Calculated properties

B3LYP run on rock-salt cesium hydride (No. 225) finished: bulk modulus = 9 GPa; vs experiment: bulk modulus 8 GPa (powder, high-pressure X-ray diffraction)
PBEsol run on alpha-zirconium monosilicide (No. 62) finished: volume = 17 Å³ per atom; vs experiment: volume 17.41 Å³/atom (diffraction)
revPBE+D3 run on Co2SiO4 (Pnma) (remark: D3 may have made this false) finished: formation energy = -1.5 eV per atom; vs experiment: formation enthalpy -1411 kJ/mol (orthorhombic)
HSE06+D3 run on FeB-type titanium monosilicide (No. 62) finished: lattice constant a = 6.329 Å, lattice constant b = 3.572 Å, lattice constant c = 4.896 Å; vs experiment: a = 6.55, b = 3.64, c = 4.99 Å (published cell of synthetic TiSi, on the paper's own axes)